Computed values

DFT-PBEsol predicts that TaWTi (space group Amm2) (remark: without LO-TO splitting) has a highest optical phonon frequency at Γ of 249 cm^-1.
DFT-PBEsol predicts that HfSn₂GeO₈ (space group C2/m) has a total (electronic + ionic) dielectric constant of 17.8.
DFT-HSE06 gives TaTiW₂ (space group P2/m) a V/N of 16.4 Å3/atom.
DFT (LDA) predicts that CGe2Si7 (space group R3m) has a DOS within ~0.2 eV of EF of 0.056 states/eV per atom.
DFT-PBEsol predicts that Li7TaO6 (space group R3) (+1.2% uniaxial strain along [0001]) has a V/N of 9.2 Å3/atom.
DFT-PBEsol predicts that Cs2AgPBr6 (space group Fm-3m) has a polycrystalline shear modulus in the Voigt-Reuss-Hill approximation of 12.83 GPa, an isotropic Young's modulus in the Voigt–Reuss–Hill (VRH) scheme of 33.75 GPa, a second-order elastic constant C11 of 51.14 GPa, a second-order elastic constant C12 of 20.03 GPa and a second-order elastic constant C44 of 11.29 GPa.
HSE06+BSE gives RbMgSbCl₆ (space group P312) a lowest direct exciton binding energy of 1.127 eV, an energy of the first bright exciton of 3.298 eV and a refractive index n at 589 nm with electron-hole interaction of 2.037.
GFN1-xTB (tight binding) predicts that GeSi5C6 (space group C222) has a V/N of 11.4 Å3/atom.
HSE06+BSE gives TeO3 (space group R-3c) (at 4 GPa) a refractive index n at 589 nm with electron-hole interaction of 2.210.
DD-r²SCANH predicts that rock-salt zinc(II) oxide (space group Fm-3m) (+1.5% strain along [001], no Poisson relaxation) has a calculated E_gap of 3.04 eV. In the lab, unstrained ZnO (phase not stated) shows a band gap of 3.37 eV (intrinsic ZnO).
DFT-r2SCAN gives dinickel boride (Ni₂B) (space group I4/mcm) ((001) biaxial strain, ε = +1%) a unit-cell edge length a of 4.977 Å, a lattice parameter c of 4.176 Å, a D_calc of 8.234 g cm⁻³, an average distance from each atom to its closest neighbor of 2.113 Å, a d_min(B–first shell) of 2.088 Å and a longest B–neighbour distance in the first coordination sphere of 2.125 Å. When unstrained Ni2B (I4/mcm) is measured, a = 4.992, c = 4.247 Å and the density is 7.9 g/cm³ (298 K).
PET-OMat-S (machine-learned potential) predicts that Sc2Te (space group I4/mmm) (+3% biaxial strain in the (001) plane) has a frequency of the lowest Γ-point optical mode (negative values denote imaginary frequencies) of 77.63 cm^-1.
DFT-PBEsol gives ordered In₀.₂₅Al₀.₇₅As₀.₂₅Sb₀.₇₅ (space group P3m1) (keeping the InGa₃AsSb₃ lattice) (remark: without LO-TO splitting) a highest optical phonon frequency at Γ of 348 cm^-1.
DFT-PBEsol gives orthorhombic TiNiSi a bulk modulus B of 187 GPa.
DFT-r2SCAN predicts that NbVAu₂Al₂ (space group C2/m) has a magnetization M of 0.31 μB/atom.
DFT-r2SCAN gives VMn₃Sn₂C₂ (space group P3m1) (keeping the VMn₃Ga₂C₂ lattice) a frequency of the lowest Γ-point optical mode (negative values denote imaginary frequencies) of 85.57 cm^-1.
LAK predicts that Mn₃FeRh₂ (space group P4/mmm) has a magnetization M of 2.55 μB/atom.
DFT-HSE06 predicts that CoAlSb (space group F-43m) has a bulk modulus B of 138 GPa.
TASK predicts that In₂AlBAs₄ (space group Amm2) (remark: doubtful: the gap is so narrow that the bands may be inverted) has an average electron effective mass of 0.05 m_0.
DFT-PBEsol predicts that Rb₂PtH₄ (space group I4/mmm) has a formation energy per atom of -0.42 eV per atom.
SCAN+rVV10 gives Cd₂In₂O₅ (space group R3m) a calculated E_gap of 0.48 eV.
optB88-vdW gives GaCl (space group Cmcm) (+1.6% uniaxial strain along [001]) a calculated E_gap of 0.00 eV.
DFT-HSE06 gives ordered In₀.₅Ga₀.₅S₀.₅Te₀.₅ (space group Pm) ((001) biaxial strain, ε = -1%) a calculated direct gap Eg,dir of 1.802 eV.
DFT (LDA) gives Pd₃Co₂CuIn₆ (space group R-3) a calculated E_gap of 0.00 eV.